We ran PBE on indium(III) nitride and found that its atomic volume is 16.0 Å3/atom. Experimentally, it has a volume of 15.39 Å³/atom (diffraction).
When cuprous selenide (Cmcm, #63) is calculated with PBE, the atomic volume is 18.5 Å3/atom. In experiments on Cu2Se (F-43m), the volume is 16.60 Å³/atom (diffraction).
When Mn<sub>2</sub>SeTe (P3m1, #156) (ferromagnetically ordered) is calculated with PBEsol, the atomic volume is 27.3 Å3/atom.
We ran PET-MAD-S 1.6 (machine-learned potential) on AsGaIn<sub>2</sub>Sb<sub>2</sub> (C2, #5) (C2 site ordering, fraction of unlike pairs = 56%) and found that its atomic volume is 25.0 Å3/atom.
When silicon dioxide (C2/c, #15) is calculated with PBE, the atomic volume is 15.5 Å3/atom. In experiments on it, the volume is 17.22 Å³/atom (diffraction).
We ran PET-OMat-S (machine-learned potential) on rubidium hexafluorostannate (P-3, #147) and found that its atomic volume is 18.3 Å3/atom.
We ran PBEsol on the gallium aluminum nitride GaAl<sub>6</sub>N<sub>7</sub> (R3m, #160) (+0.5% (0001) biaxial strain) and found that its atomic volume is 10.7 Å3/atom.
When MnFeNi2P2 (Pmn21) (+1% biaxial strain in the (001) plane) is calculated with PET-OMat-S (machine-learned potential), the atomic volume is 11.3 Å3/atom.
We ran PBEsol on Ge<sub>4</sub>PtSe<sub>2</sub>Te<sub>3</sub> (Cm, #8) and found that its atomic volume is 22.6 Å3/atom.
We ran r2SCAN on the hafnium zirconium titanium nitride HfZr<sub>3</sub>TiN<sub>5</sub> (Cm, #8) (uniaxial [001] strain of +2.4%) and found that its atomic volume is 11.6 Å3/atom.
When the lithium manganese arsenide LiMnAs (P4/nmm, #129) is calculated with r2SCAN, the atomic volume is 18.1 Å3/atom. In the lab, LiMnAs (P4/nmm) shows a volume of 18.72 Å³/atom (diffraction).
We ran PBEsol on magnesium peroxide (Pa-3, #205) and found that its atomic volume is 9.5 Å3/atom.
When calcite-type zinc carbonate (uniaxial [0001] strain of -2.4%) is calculated with AM05, the atomic volume is 9.3 Å3/atom. When unstrained ZnCO3 (R-3c) is measured, the volume is 9.39 Å³/atom (diffraction).
We ran r2SCAN+D3(BJ) on disilver trioxide (Pn-3m, #224) and found that its atomic volume is 12.5 Å3/atom. When Ag2O3 (Fdd2) is measured, the volume is 12.36 Å³/atom (diffraction).
We ran PBE on intermetallic FeCo<sub>2</sub>Ni (R-3m, #166) and found that its atomic volume is 11.1 Å3/atom.
We ran PET-OMat-S (machine-learned potential) on the tin silicide Sn<sub>4</sub>Si (R-3m, #166) and found that its atomic volume is 33.2 Å3/atom.
We ran PBEsol on the strontium calcium hafnium oxide SrCaHf<sub>2</sub>O<sub>6</sub> (Fm-3m, #225) and found that its atomic volume is 13.5 Å3/atom.
When the indium gallium aluminum oxide In<sub>2</sub>GaAlO<sub>4</sub> (P-3m1, #164) is calculated with SevenNet-l3i5 (machine-learned potential), the atomic volume is 12.8 Å3/atom.
We ran PET-OMat-S (machine-learned potential) on the yttrium scandium indium nitride YSc<sub>2</sub>InN<sub>4</sub> (I-4m2, #119) and found that its atomic volume is 12.8 Å3/atom.
When intermetallic FeNi (R-3m, #166) is calculated with MEAM (force field), the atomic volume is 11.5 Å3/atom. In experiments on FeNi (P4/mmm), the volume is 11.49 Å³/atom (diffraction).
We ran PBE on the gallium aluminum arsenide Ga<sub>3</sub>Al<sub>5</sub>As<sub>8</sub> (P3m1, #156) (+1.2% (11-20) biaxial strain) and found that its atomic volume is 24.1 Å3/atom.
When rhombohedral aluminium carbide (+3% (0001) biaxial strain) is calculated with CHGNet 0.3.0 (machine-learned potential), the atomic volume is 12.1 Å3/atom. Measurements on unstrained Al4C3 (R-3m) find a volume of 11.42 Å³/atom (diffraction).
When intermetallic NiW<sub>2</sub> (Fm-3m, #225) is calculated with PBEsol, the atomic volume is 15.5 Å3/atom.
We ran SevenNet-0 (machine-learned potential) on Ca2Br3I (P-6m2) and found that its atomic volume is 42.8 Å3/atom.